Calculated properties

Q: What does PBE+D3(BJ) give for ordered In0.5Al0.5As0.5Sb0.5 (P3m1) (fixed InAlPSb cell)?
A: The Hill shear modulus is 26.14 GPa, the E_Hill is 69.47 GPa, the C11 is 106.4 GPa, the C12 is 53.27 GPa and the C13 is 39.86 GPa.

Task: estimate the PBE+D3(BJ) result for 1T-SnSSe.
Answer: Hill shear modulus 21.26 GPa, E_Hill 53.08 GPa, C11 113.1 GPa, C12 30.81 GPa and C13 15.51 GPa

Task: estimate the PET-MAD-S 1.6 (machine-learned potential) result for ZrWS4 (Pc).
Answer: Hill shear modulus 37.72 GPa, E_Hill 101.3 GPa, isotropic Poisson ratio (VRH) 0.343, isotropic aggregate VP 5.203 km/s, polycrystalline shear wave velocity 2.542 km/s and Debye temperature ΘD from the average sound velocity 317.9 K

Task: estimate the SevenNet-l3i5 (machine-learned potential) result for ordered Mg0.75Zn0.25F2 (Imm2).
Answer: Hill shear modulus 45.60 GPa, E_Hill 117.0 GPa, highest Γ-point phonon frequency of the simulation cell 492.0 cm^-1 and energy relative to the ordered Cmmm structure 0.688 meV per atom

Task: estimate the DFT (PBEsol) result for ordered Cd0.75Zn0.25Te (P-43m).
Answer: Hill shear modulus 15.91 GPa, E_Hill 42.62 GPa, C11 57.41 GPa, C12 37.65 GPa and C44 21.90 GPa

Task: estimate the SevenNet-0 (machine-learned potential) result for AgNaO (P4/mmm).
Answer: Hill shear modulus 26.50 GPa, E_Hill 67.78 GPa, C11 64.23 GPa, C12 21.76 GPa, C13 27.82 GPa and C33 257.0 GPa

Q: What does MACE-MPA-0 (machine-learned potential) give for LuBiAl2O6 (P4/mmm)?
A: The Hill shear modulus is 116.0 GPa, the E_Hill is 289.0 GPa, the C11 is 312.3 GPa, the C12 is 127.7 GPa, the C13 is 123.8 GPa and the C33 is 330.8 GPa.

Q: What does SevenNet-0 (machine-learned potential) give for Ni3Sn3In (Cm)?
A: The Hill shear modulus is 21.05 GPa and the E_Hill is 58.95 GPa.

Task: estimate the SevenNet-0 (machine-learned potential) result for ThSn2O6 (P-31m).
Answer: Hill shear modulus 57.24 GPa, E_Hill 152.3 GPa, highest Γ-point phonon frequency of the simulation cell 626.1 cm^-1, isotropic Poisson ratio (VRH) 0.330, isotropic aggregate VP 5.564 km/s and polycrystalline shear wave velocity 2.800 km/s

Task: estimate the DFT (PBEsol) result for ScAl2 (Fd-3m) (on the lattice of ErAl2).
Answer: Hill shear modulus 52.38 GPa, E_Hill 121.3 GPa, C11 137.8 GPa, C12 19.91 GPa, C44 48.40 GPa and isotropic Poisson ratio (VRH) 0.158

Measurements on SiC (P63mc) find a shear modulus of 194 GPa (6H, ceramic, representative of fully dense polycrystal), a Young's modulus of 410 GPa (α (mainly 6H), ceramic, 99.3% dense, sintered with 3700 ppm B, minor graphite), a C11 of 500 GPa (6H, single crystal, 298 K, mixed polytype specimen, predominantly 6H), a C12 of 92 GPa (6H, single crystal, 298 K, mixed polytype specimen, predominantly 6H), a C13 of 52 GPa (6-layer polytype, single crystal, 300 K) and a C33 of 565 GPa (6H, single crystal).
Q: What does PET-OMAD-S (machine-learned potential) give for 6H-SiC (P63mc)?
A: The Hill shear modulus is 175.8 GPa, the E_Hill is 413.6 GPa, the C11 is 468.9 GPa, the C12 is 113.5 GPa, the C13 is 56.67 GPa and the C33 is 524.1 GPa.

Task: estimate the MACE-MPA-0 (machine-learned potential) result for Sn5Ge7 (C2).
Answer: Hill shear modulus 16.15 GPa, E_Hill 42.61 GPa, isotropic Poisson ratio (VRH) 0.319, Vickers hardness predicted by an empirical model 2.438 GPa, isotropic aggregate VP 3.204 km/s and polycrystalline shear wave velocity 1.651 km/s

Q: What does MACE-MPA-0 (machine-learned potential) give for SrAl2ZrO6 (P4/mmm)?
A: The Hill shear modulus is 124.4 GPa, the E_Hill is 303.9 GPa, the C11 is 319.3 GPa, the C12 is 131.2 GPa, the C13 is 97.27 GPa and the C33 is 346.9 GPa.

Q: What does r2SCAN meta-GGA give for ordered Sn0.375Si0.125Ge0.5 (P-43m)?
A: The Hill shear modulus is 40.67 GPa, the E_Hill is 99.46 GPa, the C11 is 99.20 GPa, the C12 is 40.08 GPa and the C44 is 50.37 GPa.

Q: What does DFT (PBEsol) give for Cd3STe2 (P3m1)?
A: The Hill shear modulus is 14.64 GPa, the E_Hill is 39.69 GPa, the C11 is 69.02 GPa, the C12 is 34.83 GPa, the C13 is 31.99 GPa and the C33 is 75.76 GPa.

Q: What does PET-OMat-S (machine-learned potential) give for ordered Mg0.5Cd0.5O (P4/mmm)?
A: The Hill shear modulus is 63.24 GPa, the E_Hill is 164.0 GPa, the C11 is 226.2 GPa, the C12 is 76.88 GPa, the C13 is 98.62 GPa and the C33 is 206.9 GPa.